Simulation summary

GeF2 (P212121) by GLLB-SC -> theoretical energy band gap 6.34 eV
As$_{3}$Sb (Pm, monoclinic), at 1 GPa by r2SCAN -> theoretical energy band gap 0.00 eV
PdPtSbNa (P3m1, trigonal), on the lattice of PdPtSbBi by revTPSS -> theoretical energy band gap 0.00 eV
MgSrO$_{2}$ (R-3m, rhombohedral) by PBE+D3 -> theoretical energy band gap 3.65 eV
4H-SiC (P6$_{3}$mc, hexagonal), +0.8% uniaxial strain along [1-100] by GW (G0W0@PBE) -> theoretical energy band gap 3.03 eV [expt.: unstrained SiC (4H, P63mc): band gap = 3.3 eV (approximate)]
AgNO2 (Imm2) by HSE06@PBE -> theoretical energy band gap 2.77 eV
Zn3SSe2 (Cmc21), -4.5% biaxial strain in the (100) plane, other dimensions held by r2SCAN -> theoretical energy band gap 2.60 eV
TlYO$_{3}$ (R32, rhombohedral) by PBE -> theoretical energy band gap 1.16 eV
SnHg$_{4}$Se$_{4}$Te (R3m, rhombohedral) by PBEsol -> theoretical energy band gap 0.00 eV
FeLiP$_{2}$O$_{7}$ (P2$_{1}$, monoclinic), -1.5% biaxial strain in the (001) plane by PBEsol (remark: doubtful) -> theoretical energy band gap 0.83 eV [expt.: unstrained FeLiP2O7 (P21): optical gap = 2.58 eV (single crystal, absorption edge in optical transmission)]
anatase TiO$_{2}$ (I4$_{1}$/amd, tetragonal) by GW (G0W0@PBE) -> theoretical energy band gap 3.64 eV [expt.: band gap = 3.14 eV (anatase, powder, single-beam photoacoustic spectroscopy)]
MgGeP$_{2}$ (I-42d, tetragonal), on the lattice of MgSiP2 by LDA -> theoretical energy band gap 1.16 eV [expt.: unstrained MgGeP2 (sphalerite, F-43m): band gap = 2.0 eV]
SnSSe (P3m1, trigonal) by PBE0 -> theoretical energy band gap 1.86 eV [expt.: SnSSe (alloy, P-3m1): band gap = 1.59 eV (nanostructure, diffuse reflectance)]
Ga$_{3}$PAs$_{2}$ (P3m1, trigonal) by GW (G0W0@PBE) -> theoretical energy band gap 0.95 eV
Pb4SSeTe2 (C2/m) by WC -> theoretical energy band gap 0.34 eV
BaPbCu4O4 (I-4m2) by PBEsol -> theoretical energy band gap 1.40 eV
MoHfN$_{2}$ (P-6m2, hexagonal), +1.5% biaxial strain in the (0001) plane by BLYP -> theoretical energy band gap 0.00 eV
SnSiO$_{4}$ (Pc, monoclinic), +3% uniaxial strain along [010] by HSE06@PBE -> theoretical energy band gap 4.94 eV
Hf3Nb3Al2C4 (P-3m1), +1.5% uniaxial strain along [0001] by PBE -> theoretical energy band gap 0.00 eV
AlAs (Pa-3, cubic) by HSE06 -> theoretical energy band gap 0.99 eV [expt.: AlAs (F-43m): band gap = 2.16 eV (298 K)]
Al$_{5}$P$_{2}$As$_{3}$ (I-4m2, tetragonal), +2% uniaxial strain along [100], other dimensions held by HSE06 -> theoretical energy band gap 2.06 eV
Al$_{3}$AsSb$_{2}$ (Imm2, orthorhombic) by HSE06 -> theoretical energy band gap 1.73 eV
MnFePd3Ni3 (Pmm2) by vdW-DF -> theoretical energy band gap 0.00 eV
α-Zr (P6$_{3}$/mmc, hexagonal) by PBEsol -> theoretical energy band gap 0.00 eV [expt.: band gap = 0 eV (hexagonal, a metal, no gap)]
Bi$_{2}$AlIn (R3m, rhombohedral), on the lattice of InAlSb2 by HSE06 -> theoretical energy band gap 0.00 eV
ReHf$_{3}$S$_{8}$ (Pmm2, orthorhombic) by PBE -> theoretical energy band gap 0.00 eV
PtPdS4 (P21/c) by LDA -> theoretical energy band gap 0.26 eV
InScY$_{2}$N$_{4}$ (C2/m, monoclinic) by HSE06 -> theoretical energy band gap 2.00 eV
PbAs$_{2}$Se$_{2}$Te$_{2}$ (R-3m, rhombohedral), on the lattice of PbAs2S2Te2 by HSE06 -> theoretical energy band gap 0.48 eV
Mg2CrSeO8 (Amm2) by HSEsol -> theoretical energy band gap 3.82 eV
SnTiSr$_{2}$O$_{6}$ (P4/mmm, tetragonal), at 8 GPa by GW (G0W0@PBE) -> theoretical energy band gap 4.87 eV
Ag3Cu3In2 (Pm) by LDA -> theoretical energy band gap 0.00 eV